First-principles data

With r²SCAN, we obtain for BaSr<sub>2</sub>In (P4mm) a DOS within ~0.4 eV of E<sub>F</sub> of 0.917 states/eV per atom. Calculations on the neutral point defect N<sub>i</sub> in La<sub>9</sub>In<sub>3</sub>C<sub>2</sub> (P-3m1) (28-atom host supercell) with HSEsol yield a DOS within ~0.4 eV of E<sub>F</sub> of 0.481 states/eV per atom. With r²SCAN, we obtain for Ag<sub>6</sub>Au<sub>2</sub>Al (Immm) a DOS within ~0.4 eV of E<sub>F</sub> of 0.264 states/eV per atom and an excess enthalpy over a mechanical mixture of I4/mmm Ag<sub>8</sub>Al and I4/mmm Au<sub>8</sub>Al of -41.98 meV per atom. Calculations on CV<sub>2</sub> (P-3m1) with LDA yield a DOS within ~0.4 eV of E<sub>F</sub> of 0.669 states/eV per atom. Calculations on the point defect As<sub>Pb</sub> (9-fold site) in Th<sub>5</sub>Pb<sub>4</sub> (P6<sub>3</sub>/mcm) (substituted fraction x = 1/16) with PBEsol yield a DOS within ~0.4 eV of E<sub>F</sub> of 0.866 states/eV per atom. With PBEsol, we obtain for the neutral point defect V<sub>N</sub> (next to 3 Al and 1 Nb) in Nb<sub>3</sub>AlC<sub>2</sub>N<sub>2</sub> (P3m1) (32-atom host supercell) a DOS within ~0.4 eV of E<sub>F</sub> of 0.519 states/eV per atom. Calculations on the neutral point defect Pd<sub>Al</sub> in Sr<sub>3</sub>Pd<sub>7</sub>Al<sub>2</sub> (C2/m) (36-atom host supercell) with PBEsol yield a DOS within ~0.4 eV of E<sub>F</sub> of 0.386 states/eV per atom. Calculations on the neutral point defect V<sub>Si</sub> (8-fold site) in C49 titanium disilicide (Cmcm) (30-atom host supercell) with LDA yield a DOS within ~0.4 eV of E<sub>F</sub> of 0.336 states/eV per atom. Calculations on the neutral point defect Xe<sub>i</sub> in PtRh<sub>2</sub>S<sub>4</sub> (I4<sub>1</sub>/amd) (28-atom host supercell) with PBEsol yield a DOS within ~0.4 eV of E<sub>F</sub> of 0.419 states/eV per atom. Calculations on Pt substituting for Cu in SrAgCu (I-4m2) (1 in 10) with r²SCAN yield a DOS within ~0.4 eV of E<sub>F</sub> of 0.376 states/eV per atom. Calculations on CrFe2GaC (P4/mmm) with HISS yield a DOS within ~0.4 eV of E<sub>F</sub> of 0.271 states/eV per atom, a spin polarization near the Fermi level of -1.63 % and a maximum site-projected spin moment of 2.926 μB. With OFR2, we obtain for Ta<sub>2</sub>Ge (I4/mcm) a DOS within ~0.4 eV of E<sub>F</sub> of 0.596 states/eV per atom. Calculations on Sc<sub>2</sub>ZnAl<sub>3</sub> (R-3m) with MS0 yield a DOS within ~0.4 eV of E<sub>F</sub> of 0.618 states/eV per atom. Calculations on ordered Sn<sub>0.1875</sub>Ge<sub>0.0625</sub>Si<sub>0.75</sub> (Cm) with HSE06 yield a DOS within ~0.4 eV of E<sub>F</sub> of 0.059 states/eV per atom. Calculations on Ni2In-type MnCoGe with r2SCAN+rVV10 yield a DOS within ~0.4 eV of E<sub>F</sub> of 0.453 states/eV per atom, a spin polarization near the Fermi level of -11.89 % and a maximum site-projected spin moment of 3.662 μB. When it is measured, the ordered moment is 2.4 μB (hexagonal Ni2In-type, for Mn, NMR). With HSE12s, we obtain for the point defect Ga<sub>Zn</sub> in LaZnC (C2/m) (substituted fraction x = 1/8) a DOS within ~0.4 eV of E<sub>F</sub> of 0.546 states/eV per atom. With r²SCAN, we obtain for a neutral Sb vacancy in AuNiSb (F-43m) (24-atom cell) a DOS within ~0.4 eV of E<sub>F</sub> of 0.594 states/eV per atom. Calculations on the neutral point defect V<sub>Cu</sub> in AgCu<sub>2</sub>I<sub>4</sub> (P-42m) (28-atom host supercell) with HSE06 yield a DOS within ~0.4 eV of E<sub>F</sub> of 0.736 states/eV per atom. Calculations on the point defect Bi<sub>Se</sub> in BaTeSe<sub>2</sub> (P4mm) (x_Bi = 12.5%) with PBEsol+D3(BJ) (remark: doubtful) yield a DOS within ~0.4 eV of E<sub>F</sub> of 0.291 states/eV per atom. With r2SCAN+rVV10, we obtain for a neutral Ba-on-Zr antisite (site 2 of 3) in Ba2Zr6O13 (C2/m) (42-atom cell) a DOS within ~0.4 eV of E<sub>F</sub> of 0.136 states/eV per atom. With HSE12s, we obtain for the neutral point defect V<sub>Y</sub> in Y<sub>3</sub>Rh<sub>3</sub>In<sub>2</sub> (P6<sub>3</sub>/mcm) (32-atom host supercell) a DOS within ~0.4 eV of E<sub>F</sub> of 0.506 states/eV per atom. Calculations on the point defect Na<sub>Ge</sub> in Hf<sub>3</sub>Ge<sub>2</sub> (P4/mbm) (substituted fraction x = 1/12) with r2SCAN+SOC yield a DOS within ~0.4 eV of E<sub>F</sub> of 0.652 states/eV per atom. Calculations on a neutral B interstitial in La2RhGe (Amm2) (24-atom cell) with vdW-DF3-opt2 yield a DOS within ~0.4 eV of E<sub>F</sub> of 0.765 states/eV per atom. Calculations on HfCo6As4 (P-6m2) with LDA yield a DOS within ~0.4 eV of E<sub>F</sub> of 0.743 states/eV per atom. With vdW-DF-C09, we obtain for the neutral point defect Pd<sub>Ga</sub> in MgPdGa (I4mm) (27-atom host supercell) a DOS within ~0.4 eV of E<sub>F</sub> of 0.327 states/eV per atom. Calculations on ordered Hf<sub>0.5</sub>Ti<sub>0.5</sub>Se<sub>1.25</sub>Te<sub>0.75</sub> (Pm) with HSE06+D3(BJ) yield a DOS within ~0.4 eV of E<sub>F</sub> of 0.207 states/eV per atom. Calculations on the point defect Pb<sub>Al</sub> (next to 2 Al and 6 Au) in La<sub>2</sub>Au<sub>7</sub>Al<sub>3</sub> (P2/m) (substituted fraction x = 1/6) with PBEsol yield a DOS within ~0.4 eV of E<sub>F</sub> of 0.439 states/eV per atom. With BEEF-vdW, we obtain for the neutral point defect Vac<sub>Co</sub> in Hf<sub>2</sub>V<sub>3</sub>Co (R-3m) (24-atom host supercell) (remark: doubtful: the average over energy may be far from the value at the Fermi level itself, and can even change the other way) a DOS within ~0.4 eV of E<sub>F</sub> of 1.284 states/eV per atom. Calculations on the neutral point defect V<sub>Sn</sub> (5-fold site) in Sr<sub>3</sub>Pd<sub>4</sub>Sn<sub>7</sub> (P-1) (28-atom host supercell) with rMS-RPBEl yield a DOS within ~0.4 eV of E<sub>F</sub> of 0.444 states/eV per atom. With LAK, we obtain for Nb<sub>4</sub>AlC<sub>2</sub>As (P-6m2) a DOS within ~0.4 eV of E<sub>F</sub> of 0.349 states/eV per atom. Calculations on ordered NbWS<sub>2.5</sub>Se<sub>1.5</sub> (Cm) with r2SCAN+rVV10 yield a DOS within ~0.4 eV of E<sub>F</sub> of 0.362 states/eV per atom. Calculations on Ge substituting for C (next to 3 Nb and 3 V) in TaNb4VC3 (P3m1) (1 in 12) with HSE03 yield a DOS within ~0.4 eV of E<sub>F</sub> of 0.408 states/eV per atom.